DFT results

## SiC in R3m, under +2% of biaxial strain in the (111) plane
GGA-PBEsol results
calculated widest gap near the Fermi level: 1.111 eV
calculated gap between filled and empty levels: 1.111 eV
experimental value: unstrained SiC (6H, P63mc): band gap = 2.86 eV (300 K)

## HfGeSi4N8 in I-4, neutral Li_i center, calculated in a cell of 28 atoms
GGA-PBE results
calculated widest gap near the Fermi level: 1.544 eV
calculated gap between filled and empty levels: 0.000 eV

## half-Heusler RuTaSb
LDA (VWN) results
calculated widest gap near the Fermi level: 0.587 eV
calculated gap between filled and empty levels: 0.587 eV

## Zn7S4Se2Te in R3m, neutral V_S center (site 3 of 4), calculated in a cell of 42 atoms
HSE06@PBE results
calculated widest gap near the Fermi level: 0.860 eV
calculated gap between filled and empty levels: 0.860 eV

## ordered Ge1.5Si1.5N4 in Pm, neutral V_Si center (site 1 of 3), calculated in a cell of 28 atoms
rev-vdW-DF2 results
calculated widest gap near the Fermi level: 2.452 eV
calculated gap between filled and empty levels: 0.000 eV

## Sc3AlN4 in Pm-3m, neutral N vacancy (next to 6 Sc), 32-atom cell
GGA-PBE results
calculated widest gap near the Fermi level: 0.580 eV
calculated gap between filled and empty levels: 0.000 eV

## BiSnSbS4, neutral Bi_Sb center in a sheet, calculated in a cell of 28 atoms
HSE06@PBE results
calculated widest gap near the Fermi level: 1.138 eV
calculated gap between filled and empty levels: 1.138 eV

## monoclinic zirconia in P2_1/c, Y_Zr center, 1 in every 8 substituted
GGA-PBEsol results
calculated widest gap near the Fermi level: 3.746 eV
calculated gap between filled and empty levels: 0.000 eV
experimental value: undoped ZrO2 (P21/c): band gap = 5.5 eV

## ordered Hf0.25Zr0.25Ti0.5O2 in Pmm2, In_Ti center (site 1 of 2), 1 in every 4 substituted
GGA-PBE results
calculated widest gap near the Fermi level: 1.854 eV
calculated gap between filled and empty levels: 0.000 eV

## ordered LiTa0.5Nb0.5O3 in R3
vdW-DF-C09 results
calculated widest gap near the Fermi level: 3.426 eV
calculated gap between filled and empty levels: 3.426 eV

## Nb2SrBa3O9 in P-3m1
GGA-PBE results
calculated widest gap near the Fermi level: 2.929 eV
calculated gap between filled and empty levels: 2.929 eV

## BeCdSn2P4 in I-4
GGA-PBEsol results
calculated widest gap near the Fermi level: 0.788 eV
calculated gap between filled and empty levels: 0.788 eV

## AuCrO2 in C2/m, neutral Cr-on-Au antisite, 32-atom cell
HSE06 hybrid DFT results
calculated widest gap near the Fermi level: 0.822 eV
calculated gap between filled and empty levels: 0.822 eV
net spin moment of the cell: 5 μB
largest spin moment on one atom: 3.140 μB

## AgCuS (silver copper sulfide) in Pnma
GGA-PBE results
calculated widest gap near the Fermi level: 0.556 eV
calculated gap between filled and empty levels: 0.556 eV
experimental value: AgCuS (room-temperature orthorhombic (beta), Cmc21): band gap = 0.9 eV (optical diffuse reflectance)

## BaSr2Ti3O9 in P-3m1, Sb substituting for Ti (site 1 of 2), 1 in 9
revPBE results
calculated widest gap near the Fermi level: 2.126 eV
calculated gap between filled and empty levels: 0.000 eV

## ordered W0.25Mo0.75S1.5Se0.5 in Cm
vdW-DF-C09 results
calculated widest gap near the Fermi level: 0.768 eV
calculated gap between filled and empty levels: 0.768 eV

## ordered Sc0.6Al0.4N in R-3m, neutral V_N center (site 1 of 3), calculated in a cell of 40 atoms
GGA-PBE results
calculated widest gap near the Fermi level: 0.270 eV
calculated gap between filled and empty levels: 0.000 eV

## ordered In0.5GaAl0.5O3 in R3, neutral V_In center, calculated in a cell of 40 atoms
HSEsol results
calculated widest gap near the Fermi level: 3.228 eV
calculated gap between filled and empty levels: 0.732 eV
net spin moment of the cell: 3 μB
largest spin moment on one atom: 0.587 μB

## WMoSe4 in P-6m2, neutral Mo-on-W antisite, under +0.75% of biaxial strain in the (0001) plane, 24-atom cell
HSE06 hybrid DFT results
calculated widest gap near the Fermi level: 1.267 eV
calculated gap between filled and empty levels: 1.267 eV
experimental value: Mo0.5W0.5Se2 (monolayer, P63/mmc): optical gap = 1.65 eV (monolayer, 12 K, photoluminescence)

## AlP in Imm2, under +0.8% of biaxial strain in the (110) plane
HSE06@PBE results
calculated widest gap near the Fermi level: 2.281 eV
calculated gap between filled and empty levels: 2.281 eV
experimental value: unstrained AlP (F-43m): band gap = 2.45 eV (300 K)

## W2SSe3 in P3m1, neutral S interstitial, 24-atom cell
HSE06@PBE results
calculated widest gap near the Fermi level: 0.961 eV
calculated gap between filled and empty levels: 0.961 eV

## SnGe3Se2Te2 in P1, neutral F interstitial, 32-atom cell
GGA-PBEsol results
calculated widest gap near the Fermi level: 0.254 eV
calculated gap between filled and empty levels: 0.000 eV

## HfZrSi2O8 in I-4m2, Al substituting for Si (site 2 of 2), 1 in 6
GGA-PBEsol results
calculated widest gap near the Fermi level: 4.634 eV
calculated gap between filled and empty levels: 0.000 eV

## HgNa4P2 in R-3m, Si_P center, 1 in every 8 substituted
PBE0 results
calculated widest gap near the Fermi level: 0.821 eV
calculated gap between filled and empty levels: 0.000 eV
net spin moment of the cell: 1 μB
largest spin moment on one atom: 0.220 μB

## GeSi2O6 in C2, N_O center (site 2 of 3), with 4.17% nitrogen
HSE06@PBE results
remark: doubtful
calculated widest gap near the Fermi level: 3.103 eV

## bct C in I4/mmm, neutral C vacancy, 32-atom cell
HSE06 hybrid DFT results
calculated widest gap near the Fermi level: 0.278 eV
calculated gap between filled and empty levels: 0.000 eV
largest spin moment on one atom: 0.293 μB
experimental value: C (diamond, Fd-3m): band gap = 5.45 eV (undoped)

## Sr2BaO3 in P-3m1
HSE06 hybrid DFT results
calculated widest gap near the Fermi level: 4.135 eV
calculated gap between filled and empty levels: 4.135 eV

## SnPtS2Se2 in P3m1, neutral S vacancy (next to 3 Sn), 24-atom cell
HSE06@PBE results
calculated widest gap near the Fermi level: 0.897 eV
calculated gap between filled and empty levels: 0.897 eV

## ordered In0.5Al0.5P0.75As0.25 in Pmm2
r2SCAN meta-GGA results
calculated widest gap near the Fermi level: 1.711 eV
calculated gap between filled and empty levels: 1.711 eV

## ordered InSe0.75S0.25 in P3m1, neutral V_Se center (site 3 of 3), calculated in a cell of 32 atoms
HSE06@PBE results
calculated widest gap near the Fermi level: 0.828 eV
calculated gap between filled and empty levels: 0.828 eV

## Ga2InN3 in P3m1
HSE03 results
calculated widest gap near the Fermi level: 1.310 eV
calculated gap between filled and empty levels: 1.310 eV

## Si in P-1, neutral Si vacancy (site 4 of 4), 32-atom cell
GGA-PBE results
calculated widest gap near the Fermi level: 0.203 eV
calculated gap between filled and empty levels: 0.203 eV
experimental value: undoped Si (adamantine, Fd-3m): band gap = 1.12 eV (300 K)